- GeSiO4 in P21: PBEsol calculated E_g 4.14 eV
- FeTaN2 in P-6m2, (11-20) surface, 5.9 Å film: PBE density of states within about 0.2 eV of the Fermi energy 0.696 states/eV per atom, spin polarization near the Fermi level -82.02 %, maximum atom-resolved spin moment 2.115 μB
- Ge2SiN4 in Imma, Bi substituting for Ge (6-fold site), 1 in 8: PET-OMat-S (machine-learned potential) substitutional energy 5.00 eV
- cubic LuH2, V_H^0 defect, supercell of 24 atoms, under lutetium-rich conditions: PBEsol formation energy E_f 0.32 eV
- Al3In2As4Sb in Cm, Si_As defect (site 4 of 4), 1-in-12 replacement: vdW-DF-cx (remark: doubtful: it includes the strain energy of another functional's geometry) substitutional energy 1.54 eV
- TaNbCN in Pmm2: r2SCAN density of states within about 0.4 eV of the Fermi energy 0.506 states/eV per atom
- VHfSi4(010) slab in Amm2, d_slab = 5.4 Å: r2SCAN density of states within about 0.2 eV of the Fermi energy 0.638 states/eV per atom
- MnP-type WP: vdW-DF-C09 (remark: doubtful: it includes the strain energy of another functional's geometry) heat of formation -0.40 eV per atom
- rutile GeO2 in P42/mnm, neutral O vacancy, 24-atom cell: PBE+D3 calculated widest band gap in the vicinity of the Fermi level 1.120 eV, calculated occupied-unoccupied gap 1.120 eV; vs observed: undoped GeO2 (rutile, P42/mnm): band gap 4.68 eV (10 K, optical absorption)
- TiW2 in Fmmm, (001) surface, 13.3 Å film: EAM (force field) surface energy per unit area 2.82 J m-2
- VMnSi2 in P21: PET-OMat-S (machine-learned potential) mean atomic volume 12.4 Å³ per atom
- Al2InPAs2(100) slab in I-4m2, d_slab = 8.1 Å: revTPSS (remark: doubtful: it includes the strain energy of another functional's geometry) surface energy per unit area 0.67 J m-2
- W2CuAl5 in P4/mmm, Ge substituting for Al (next to 6 Al, 2 Cu and 4 W), 1 in 20: PBEsol length of lattice vector a 3.758 Å, c lattice constant 8.166 Å, doped-site bond distance d_avg, averaged over the 12 nearest neighbours 2.754 Å, atomic volume change ΔΩ/Ω_0 -0.019 %
- TaP2(100) slab in C2/m, d_slab = 11.6 Å: PBE calculated E_g 0.00 eV
- GePbCSn(11-20) slab in R3m, d_slab = 4.1 Å: PW91+SOC conduction band minimum below the vacuum level 4.02 eV
- LaSi2NbO8 in I-4m2: WC (remark: doubtful: it includes the strain energy of another functional's geometry) heat of formation -2.89 eV per atom
- tetragonal WO3 in P4/ncc, Ta_W defect, 1-in-8 replacement: PBEsol (remark: doubtful) substitutional energy -0.50 eV
- ilmenite NbLiO3(0001) slab, d_slab = 4.7 Å: PBEsol conduction band minimum below the vacuum level 2.55 eV; vs observed: NbLiO3 (R3c): electron affinity 1.5 eV
- HAlO2 in Pa-3, F substituting for O, 1 in 16: r2SCAN total spin moment per cell 1 μB, maximum atom-resolved spin moment 0.119 μB
- BN in P-6m2, Li_i^0 defect, supercell size: 48 atoms: PBEsol (remark: doubtful) total spin moment per cell 0.966 μB, maximum atom-resolved spin moment 0.406 μB
- L12 Pb3La in Pm-3m: r2SCAN heat of formation -0.56 eV per atom; vs observed: formation enthalpy -206 kJ/mol (AuCu3 type, 298 K, calorimetry)
- NbZrHf2N4 in Cmmm: PBEsol length of lattice vector a 6.338 Å, unit-cell parameter b 8.976 Å, c lattice constant 3.168 Å
- Ga6PNAs3Sb in P1, Ge_As defect (site 3 of 3), 1-in-12 replacement: PBE length of lattice vector a 3.926 Å, unit-cell parameter b 7.955 Å, c lattice constant 8.822 Å, doped-site bond distance d_avg, averaged over the 4 nearest neighbours 2.416 Å, atomic volume change ΔΩ/Ω_0 -0.038 %
- Ni2LuB2C(100) slab in I4/mmm, d_slab = 5.1 Å: r2SCAN electron work function 4.29 eV